Simulation summary

VSiF8 (Pmna) by r2SCAN+U+rVV10 => E_f -3.09 eV atom⁻¹
orthorhombic B5CTm2 (Pmc21, no. 26) by PBEsol => E_f -0.55 eV atom⁻¹
orthorhombic SSe2Y3 (Immm, no. 71) by r²SCAN => E_f -2.09 eV atom⁻¹
trigonal BaLa4O15Ti4 (P-3, no. 147) by r²SCAN => E_f -3.59 eV atom⁻¹
monoclinic Si2Te3 (C2, no. 5) by r²SCAN => E_f -0.10 eV atom⁻¹; vs observed: Si2Te3 (P-31c): formation enthalpy = -18.3 kcal/mol (mass spectrometry of vapour)
ZrNb3Zn (P4mm) by PBEsol => E_f -0.09 eV atom⁻¹
trigonal N3Sc2Y (P-3m1, no. 164) by HSE06 => E_f -1.93 eV atom⁻¹
hexagonal KNdO2 (P63/mmc, no. 194) by r2SCAN+rVV10 => E_f -2.88 eV atom⁻¹
triclinic Ca9Hg11O20 (P-1, no. 2) by r2SCAN0 => E_f -1.68 eV atom⁻¹
Hf2TaN3 (P63/mmc) by r²SCAN => E_f -1.63 eV atom⁻¹
orthorhombic InTe (Pnnm, no. 58) by r²SCAN => E_f -0.41 eV atom⁻¹; vs observed: InTe (I4/mcm): formation enthalpy = -17.2 kcal/mol (298 K)
tetragonal B2Co2La (I4/mmm, no. 139) by revTPSS => E_f -0.48 eV atom⁻¹
tetragonal CSi2W2Y (P4/mmm, no. 123) by r²SCAN => E_f -0.38 eV atom⁻¹
Tl3Er7In6O24 (R-3) by r²SCAN => E_f -2.55 eV atom⁻¹
hexagonal In2Se3 (P63mc, no. 186) by r2SCAN+rVV10 => E_f -0.66 eV atom⁻¹; vs observed: In2Se3 (phase not stated): formation enthalpy = -82 kcal/mol (298 K)
K2GeH2 (P-1) by r²SCAN => E_f -0.13 eV atom⁻¹
Zr7N6H2 (R-3m) by r²SCAN => E_f -1.68 eV atom⁻¹
trigonal GaNaTe2 (P3m1, no. 156) by r2SCAN+rVV10 => E_f -0.51 eV atom⁻¹
cubic Ga3Sb4V (P-43m, no. 215) by r2SCAN+rVV10 => E_f -0.04 eV atom⁻¹
triclinic Ag3AuGa4Te8 (P1, no. 1) by r2SCAN+rVV10 => E_f -0.28 eV atom⁻¹
Ni3CuGe2 (P6/mmm) by PBEsol => E_f -0.14 eV atom⁻¹
monoclinic Ni3O8Zn2 (C2/m, no. 12) by r2SCAN+U => E_f -1.04 eV atom⁻¹
cubic Cs4Mg7Sb14 (P23, no. 195) by r2SCAN+rVV10 => E_f -0.38 eV atom⁻¹
cubic Al8CoCu7Ga8 (F-43m, no. 216) by r²SCAN => E_f -0.17 eV atom⁻¹
TiTa3O6 (R-3) by r2SCAN+U => E_f -2.84 eV atom⁻¹
orthorhombic AsCa2F3 (P2221, no. 17) by r²SCAN => E_f -3.35 eV atom⁻¹
orthorhombic AlS3Y (Pnma, no. 62) by r²SCAN => E_f -1.79 eV atom⁻¹
rhombohedral Au3Ba4Sn20 (R3m, no. 160) by r²SCAN => E_f -0.35 eV atom⁻¹
rhombohedral Al2Co3Ge2 (R-3m, no. 166) by r²SCAN => E_f -0.26 eV atom⁻¹
monoclinic HfO4Sn (C2/c, no. 15) by r²SCAN => E_f -2.76 eV atom⁻¹
tetragonal CuO (P4/mbm, no. 127) by r2SCAN+U => E_f -0.76 eV atom⁻¹; vs observed: CuO (C2/c): formation enthalpy = -156 kJ/mol, or -0.808 eV/atom (298 K, NIST-JANAF thermochemical tables)
monoclinic CmVO4 (P21/c, no. 14) by r2SCAN+U => E_f -3.06 eV atom⁻¹